DFT results

Q: What does DFT-PBEsol give for CsKPdCl4 [No. 47] (+3% (001) biaxial strain)?
A: The average volume per atom is 33.7 Å³/atom.

Q: What does r2SCAN+D3(BJ) give for GaS [R3m]?
A: The average volume per atom is 21.4 Å³/atom.
In the lab, GaS (P63/mmc) shows a volume of 21.57 Å³/atom (diffraction).

Q: What does PET-OMAD-S (machine-learned potential) give for YVS4 [I41/a]?
A: The average volume per atom is 20.8 Å³/atom.

Task: estimate the DFT (LDA) result for CsZnAs [No. 194].
Answer: average volume per atom 28.5 Å³/atom

Task: estimate the rVV10 result for ordered HfTe1.5Se0.5 [No. 8].
Answer: average volume per atom 30.2 Å³/atom

Q: What does DFT-r2SCAN give for MgGa2SnN4 [No. 25]?
A: The average volume per atom is 12.7 Å³/atom.

Task: estimate the HISS result for hexagonal Co3N (-1.5% (11-20) biaxial strain) (remark: doubtful: the cell isn't fully relaxed).
Answer: average volume per atom 11.6 Å³/atom

Task: estimate the PET-MAD-S 1.6 (machine-learned potential) result for WZ AlAs (ε_[0001] = +2.4%, uniaxial).
Answer: average volume per atom 23.3 Å³/atom
In experiments on unstrained AlAs (F-43m), the volume is 22.67 Å³/atom (diffraction).

Task: estimate the DFT (LDA) result for wurtzite MgTe (+3% (0001) biaxial strain).
Answer: average volume per atom 33.9 Å³/atom
Experimentally, unstrained MgTe (P63mc) has a volume of 33.00 Å³/atom (diffraction).

Task: estimate the rev-vdW-DF2 result for Ba2CuAu [R3m].
Answer: average volume per atom 37.7 Å³/atom

Q: What does DFT-r2SCAN give for ordered Sc0.5Al0.5N [No. 166] (+1% (0001) biaxial strain)?
A: The average volume per atom is 10.0 Å³/atom.

Q: What does DFT-r2SCAN give for BaSrAg2Zn2 [No. 164]?
A: The average volume per atom is 27.5 Å³/atom.

Q: What does DFT-r2SCAN give for AlN [No. 160] (under 7.5 GPa pressure)?
A: The average volume per atom is 10.1 Å³/atom.
In experiments on AlN (P63mc) at ambient pressure, the volume is 10.43 Å³/atom (diffraction).

Q: What does CHGNet 0.3.0 (machine-learned potential) give for KSmSe2 [No. 166] (under 1 GPa pressure)?
A: The average volume per atom is 30.0 Å³/atom.

Task: estimate the HSEsol result for LaRu2Sb2 [No. 139].
Answer: average volume per atom 21.1 Å³/atom

Task: estimate the DFT-HSE06 result for CdPb2HgS3Se [No. 6].
Answer: average volume per atom 31.0 Å³/atom

Q: What does r2SCAN+rVV10+SOC give for TiO2 [No. 12]?
A: The average volume per atom is 11.6 Å³/atom.
Experimentally, TiO2 (P42/mnm) has a volume of 10.41 Å³/atom (diffraction).

Q: What does r2SCAN+D3(BJ)-ATM give for ZrSnSSe3 [No. 156]?
A: The average volume per atom is 25.5 Å³/atom.

Q: What does DFT-PBEsol give for Rh2InSn3 [Fmm2]?
A: The average volume per atom is 19.3 Å³/atom.

Task: estimate the rVV10 result for cubic SrCl2 (ε_[110] = -2.4%, uniaxial).
Answer: average volume per atom 28.2 Å³/atom
Experiment gives unstrained SrCl2 (Fm-3m) a volume of 28.23 Å³/atom (diffraction).

Q: What does DFT-HSE06 give for WMoPt4 [P4/mmm] (+2.4% uniaxial strain along [001])?
A: The average volume per atom is 15.2 Å³/atom.

Q: What does WC give for rutile SnO2 [No. 136] (+0.75% (100) biaxial strain)?
A: The average volume per atom is 12.2 Å³/atom.
Measurements on unstrained SnO2 (P42/mnm) find a volume of 11.92 Å³/atom (diffraction).

Task: estimate the HISS+SOC result for AlAsO4 [No. 4].
Answer: average volume per atom 17.1 Å³/atom
In experiments on AlAsO4 (P3121), the volume is 13.63 Å³/atom (293 K, diffraction).

Q: What does DFT-r2SCAN give for ZrTi2CuN [No. 123]?
A: The average volume per atom is 14.6 Å³/atom.

Q: What does HISS give for BeCuAgGeSe4 [No. 82]?
A: The average volume per atom is 21.6 Å³/atom.

Q: What does SevenNet-0 (machine-learned potential) give for FeZn [No. 221]?
A: The average volume per atom is 12.4 Å³/atom.

Q: What does optB86b-vdW give for Pd2AgCu3 [No. 123]?
A: The average volume per atom is 13.7 Å³/atom.

Q: What does MACE-MPA-0 (machine-learned potential) give for Li5Se [No. 189]?
A: The average volume per atom is 16.6 Å³/atom.

Q: What does PET-OMat-S+D3(BJ) (machine-learned potential) give for Be3HgZn2Te6 [No. 156]?
A: The average volume per atom is 25.9 Å³/atom.

Task: estimate the DFT-r2SCAN result for wolframite-type NiMoO4 [No. 13] (-1% (010) biaxial strain) (remark: not the ground state).
Answer: average volume per atom 10.4 Å³/atom

Task: estimate the SevenNet-0 (machine-learned potential) result for Sr3InO [No. 221].
Answer: average volume per atom 28.3 Å³/atom

Q: What does MACE-MPA-0 (machine-learned potential) give for ordered Al0.5Ga0.5P [No. 31]?
A: The average volume per atom is 21.8 Å³/atom.